Simulation summary

- chalcopyrite CuBSe2, Te(Cu) defect, 1 in 10: r2SCAN meta-GGA lattice parameter a 5.409 angstrom, cell parameter along the c axis 9.559 angstrom, ⟨d⟩ from the doped site to its 4 NNs 2.733 angstrom, atomic volume change ΔΩ/Ω0 3.437 %
- orthorhombic CdHgSSe in No. 31: HSE06 hybrid DFT computed lowest direct band-gap energy E_dir 0.888 eV
- post-perovskite MgGeO3 in No. 63, Zn(Ge) defect, 1 in 6: HSE06 hybrid DFT computed largest gap near EF 2.985 eV, computed ε(lowest unoccupied) − ε(highest occupied) 0.506 eV, M_tot per cell 2 μB, largest single-site spin moment (m_max) 0.401 μB [experimental value: undoped MgGeO3 (Pbca): optical gap = 5.68 eV (polycrystal, 295 K, diffuse reflectance)]
- rhombohedral CdGaSbTe in No. 160, (11-20) slab, 4.4 Å film: DFT (PBEsol) conduction band minimum below the vacuum level 3.64 eV
- CrFeSi in F-43m: DFT (PBEsol) cell volume per atom 12.4 A^3/atom
- Ta2Se, V(Ta)^× defect (14-fold site) in a sheet, 54-atom cell, Se-rich: mBEEF (remark: doubtful: it includes the strain energy of another functional's geometry) formation energy 2.56 eV
- VRh8, (100)-oriented film, about 8 Å thick ({110} on the underlying cubic axes), with Co for the outermost Rh: BEEF-vdW (remark: doubtful) WF 4.62 eV
- Na2In2AsP in P-1: SevenNet-l3i5 (machine-learned potential) cell volume per atom 27.1 A^3/atom